First-principles data

According to GGA-PBEsol, NiAs-type AsTi (space group P6<sub>3</sub>/mmc, #194) (biaxially strained by -0.8% in the (0001) plane) has a cell parameter a of 3.583 Å and a length of lattice vector c of 6.113 Å. In the lab, unstrained AsTi (β, NiAs type, P63/mmc) shows a = 3.64, c = 6.15 Å.
According to GGA-PBE, Fe substituting for Ti (site 2 of 2) in Pb3ZrTi2O9 (space group P4mm) (1 in 4) has a cell parameter a of 3.945 Å, a length of lattice vector c of 13.32 Å, a ⟨d<sub>NN</sub>⟩ at the dopant site of 1.698 Å and a ΔV<sub>atom</sub>/V<sub>atom</sub> of -3.791 %.
According to r²SCAN, ZrTiO4 (space group Pmma) has a cell parameter a of 3.903 Å, a b lattice parameter of 3.887 Å, a length of lattice vector c of 10.18 Å, a volumetric mass density of 4.368 g/cm3, a mean NN distance of 1.984 Å and a shortest interatomic distance of 1.937 Å. Experimentally, ZrTiO4 (orthorhombic, Pbcn) has a density of 5.15 g/cm³ (theoretical density from unit cell).
According to GGA-PBEsol, MgSnCS (space group R3m) has a cell parameter a of 3.784 Å, a length of lattice vector c of 19.48 Å, a volumetric mass density of 3.859 g/cm3, a mean NN distance of 2.212 Å and a shortest interatomic distance of 2.007 Å.
According to r²SCAN, galena (PbS) (space group Fm-3m, #225) has a cell parameter a of 5.974 Å, a volumetric mass density of 7.455 g/cm3, a mean NN distance of 2.987 Å and a S–neighbour distance averaged over the 6 closest atoms of 2.987 Å. Experiment gives it a = 5.92 Å (galena) and a density of 7.6 g/cm³ (cubic, 298 K).
At the r²SCAN level, a Ge substitutional on P (Ge<sub>P</sub>) (site 2 of 3) in Al<sub>4</sub>P<sub>3</sub>Sb (space group P1, #1) (1/12 substitution) shows a cell parameter a of 3.982 Å, a b lattice parameter of 6.985 Å, a length of lattice vector c of 6.913 Å, a mean distance between the dopant and its 4 nearest neighbours of 2.430 Å and a ΔV<sub>atom</sub>/V<sub>atom</sub> of 0.756 %.
At the GGA-PBE level, C<sub>3</sub>GeSi<sub>3</sub>Sn (space group P3m1, #156) shows a cell parameter a of 3.385 Å and a length of lattice vector c of 11.52 Å.
At the GGA-PBE level, scandium aluminum nitride (ScAl<sub>3</sub>N<sub>4</sub>) (space group Pm-3m, #221) shows a cell parameter a of 4.218 Å.
At the r²SCAN level, a H substitutional on O (H<sub>O</sub>) (site 3 of 3) in thortveitite-type Ge<sub>2</sub>In<sub>2</sub>O<sub>7</sub> (1/21 substitution) shows a cell parameter a of 6.711 Å, a b lattice parameter of 8.894 Å, a length of lattice vector c of 4.968 Å, a ⟨d<sub>NN</sub>⟩ at the dopant site of 1.561 Å and a ΔV<sub>atom</sub>/V<sub>atom</sub> of 1.188 %.
At the r²SCAN level, strontium boride (SrB<sub>6</sub>) (space group Pm-3m, #221) shows a cell parameter a of 4.191 Å. As measured, SrB6 (Pm-3m) has a = 4.199 Å (cubic).
At the GGA-PBEsol level, B2 FeRh (space group Pm-3m, #221) shows a cell parameter a of 2.964 Å, a volumetric mass density of 10.12 g/cm3, a mean NN distance of 2.567 Å and a Fe–neighbour distance averaged over the 8 closest atoms of 2.567 Å. Experimentally, it has a = 2.986 Å (B2, 295 K, X-ray diffraction).
According to GGA-PBE, hafnium tantalum carbide (HfTa<sub>3</sub>C<sub>4</sub>) (space group R-3m, #166) (biaxially strained by +3% in the (111) plane) has a cell parameter a of 6.574 Å and a length of lattice vector c of 7.660 Å.
At the GGA-PBEsol level, intermetallic RuPtCoAl<sub>3</sub> (space group P4mm, #99) shows a cell parameter a of 2.987 Å and a length of lattice vector c of 8.681 Å.
At the GGA-PBE level, TaN (space group P-62m) shows a cell parameter a of 5.231 Å, a length of lattice vector c of 2.924 Å, a volumetric mass density of 14.02 g/cm3, a mean NN distance of 2.094 Å and a shortest interatomic distance of 2.053 Å. In the lab, it shows a = 5.185, c = 2.908 Å (ε, hexagonal, powder, Debye-Scherrer X-ray diffraction) and a density of 14.1 g/cm³ (hexagonal, directly measured, not X-ray density).
According to PBE+D3(BJ), an I substitutional on Te (I<sub>Te</sub>) in MoSe<sub>6</sub>Te<sub>2</sub>W<sub>3</sub> (space group Pmm2, #25) (1/4 substitution) has a cell parameter a of 3.328 Å, a b lattice parameter of 13.11 Å, a length of lattice vector c of 5.755 Å and a ΔV<sub>atom</sub>/V<sub>atom</sub> of -0.426 %.
According to LDA, a Li substitutional on Mg (Li<sub>Mg</sub>) in intermetallic MgSc<sub>4</sub>CdAl<sub>2</sub> (space group R-3m, #166) (1/4 substitution) has a cell parameter a of 4.782 Å, a length of lattice vector c of 23.48 Å, a mean distance between the dopant and its 8 nearest neighbours of 2.887 Å and a ΔV<sub>atom</sub>/V<sub>atom</sub> of -0.497 %.
At the r²SCAN level, HCaOCl (space group P63mc) shows a cell parameter a of 3.872 Å and a length of lattice vector c of 9.803 Å. Experimentally, it has a = 3.84 Å (E03 type, powder).
According to r2SCAN+D3(BJ), an As substitutional on S (As<sub>S</sub>) (site 3 of 5) in Mo<sub>3</sub>S<sub>5</sub>Se<sub>3</sub>W (space group Pm, #6) (1/10 substitution) has a cell parameter a of 5.603 Å, a b lattice parameter of 3.239 Å, a length of lattice vector c of 12.49 Å, a mean distance between the dopant and its 3 nearest neighbours of 2.530 Å and a ΔV<sub>atom</sub>/V<sub>atom</sub> of -0.189 %.
According to GGA-PBEsol, orthorhombic CW<sub>2</sub> has a cell parameter a of 4.713 Å, a b lattice parameter of 6.043 Å and a length of lattice vector c of 5.182 Å. Experimentally, it has a = 4.719, b = 6.017, c = 5.181 Å (single crystal, single-crystal X-ray diffraction, on the paper's own axes).
At the GGA-PBEsol level, B2 FeV shows a cell parameter a of 2.850 Å, a volumetric mass density of 7.663 g/cm3, a mean NN distance of 2.468 Å and a shortest interatomic distance of 2.468 Å. In the lab, FeV (Pm-3m) shows a = 2.91 Å (295 K, experimental value quoted from the Pearson database).
According to rev-vdW-DF2, a Se substitutional on Te (Se<sub>Te</sub>) in 1T-CrTe<sub>2</sub> (1/18 substitution) has a cell parameter a of 3.776 Å, a length of lattice vector c of 6.049 Å, a mean distance between the dopant and its 3 nearest neighbours of 2.463 Å and a ΔV<sub>atom</sub>/V<sub>atom</sub> of -1.231 %.
At the GGA-PBEsol level, an Y substitutional on Sc (Y<sub>Sc</sub>) in scandium gallium nitride (ScGaN<sub>2</sub>) (space group R-3m, #166) (1/7 substitution) shows a cell parameter a of 3.132 Å, a length of lattice vector c of 14.83 Å, a mean distance between the dopant and its 6 nearest neighbours of 2.290 Å and a ΔV<sub>atom</sub>/V<sub>atom</sub> of 2.279 %.
At the GGA-PBE level, BaHf3O6 (space group R3m) shows a cell parameter a of 12.24 Å, a length of lattice vector c of 3.149 Å, a volumetric mass density of 9.365 g/cm3, a mean NN distance of 2.169 Å and a Ba–neighbour distance averaged over the 6 closest atoms of 2.695 Å.
According to PBE+D3(BJ), Bi substituting for S (site 4 of 5) in Hf3S5Se (space group P3m1) (20% Bi) has a cell parameter a of 3.589 Å, a length of lattice vector c of 18.50 Å, a mean distance between the dopant and its 3 nearest neighbours of 3.110 Å and a ΔV<sub>atom</sub>/V<sub>atom</sub> of 4.412 %.